DFT results

With HSE06 hybrid DFT, we obtain for cubic LaZn2In intermetallic (Fm-3m, No. 225) a calculated band gap of 0.0 eV.
Calculations on orthorhombic AuCClSe (Cmcm, No. 63) (-1.5% (010) biaxial strain) with DFT-LDA yield a calculated band gap of 1.8 eV.
Calculations on monoclinic LiCdI3 (lithium cadmium iodide) (C2/m, No. 12) with HSE06+D3 yield a calculated band gap of 3.6 eV.
Calculations on orthorhombic MnFe2Si3 (manganese iron silicide) (Cmmm, No. 65) (constrained to the MnFe2Ge3 lattice) with HSE06 hybrid DFT yield a calculated band gap of 0.0 eV.
Calculations on hexagonal AlAsBa6Sb (P-6, No. 174) with DFT (PBEsol) yield a calculated band gap of 0.0 eV.
With r²SCAN0, we obtain for C15H10O2 (P-1) (at 3 GPa) a calculated band gap of 2.9 eV.
With HSEsol, we obtain for orthorhombic CaHg3STe3 (Amm2, No. 38) a calculated band gap of 0.0 eV.
With HSEsol, we obtain for hexagonal Nb2AlN (niobium aluminum nitride) (P63/mmc, No. 194) a calculated band gap of 0.0 eV.
Calculations on C7H6N4Se (P-1) with DD-RSH-CAM yield a calculated band gap of 4.3 eV.
Calculations on orthorhombic MgSn2ZnO4 (magnesium tin zinc oxide) (Pmm2, No. 25) with DFT-LDA yield a calculated band gap of 0.0 eV.
With r2SCAN meta-GGA, we obtain for W2MnPtNi2 (P4mm) (+1.6% biaxial strain in the (100) plane, other dimensions held) a calculated band gap of 0.0 eV.
Calculations on Ti2SbBi (R-3m) with DFT-LDA yield a calculated band gap of 0.0 eV.
Calculations on monoclinic Li2YScSe4 (lithium yttrium scandium selenide) (P2/m, No. 10) with r2SCAN meta-GGA yield a calculated band gap of 1.7 eV.
Experiment gives BiBrSe (Pnma) a band gap of 1.5 eV (experimental value quoted from Springer Materials). Calculations on monoclinic BiBrSe (P21/m, No. 11) with HSE06+D3 yield a calculated band gap of 1.8 eV.
Calculations on monoclinic Ir3PtAl4 intermetallic (P2/m, No. 10) with M06-SX yield a calculated band gap of 0.0 eV.
Experiment gives NaInS2 (R-3m) a band gap of 2.3 eV. Calculations on tetragonal NaInS2 (sodium indium sulfide) (I-42d, No. 122) with DFT (PBEsol) yield a calculated band gap of 2.0 eV.
Calculations on In2AgP (Cmcm) (on the lattice of Na2AgP) with HSE06 hybrid DFT yield a calculated band gap of 0.0 eV.
Calculations on tetragonal Cd5S2Se3 (I4/mmm, No. 139) (-3.6% strain along [001], no Poisson relaxation) with HSE06 hybrid DFT yield a calculated band gap of 0.5 eV.
With DD-r²SCANH, we obtain for Ag2B2SSe3 (C2) (C2 order with 33% unlike pairs) a calculated band gap of 2.8 eV.
With DFT (PBEsol), we obtain for cubic Ag7Ge (silver germanide) (Fm-3m, No. 225) (+1% (001) biaxial strain) a calculated band gap of 0.0 eV.
With rev-vdW-DF2, we obtain for hexagonal C4SiTi3 (P-6m2, No. 187) a calculated band gap of 0.0 eV.
Calculations on monoclinic SrMg2Ti2O7 (strontium magnesium titanium oxide) (Cm, No. 8) with mBJ yield a calculated band gap of 3.2 eV.
With HSE06 hybrid DFT, we obtain for MnCoPd2Ni2 (P2/m) (-1.5% uniaxial strain along [010]) (remark: doubtful: the cell isn't fully relaxed) a calculated band gap of 0.0 eV.
With HSE06 hybrid DFT, we obtain for tetragonal Pd12In3Sn intermetallic (P4/mmm, No. 123) a calculated band gap of 0.0 eV.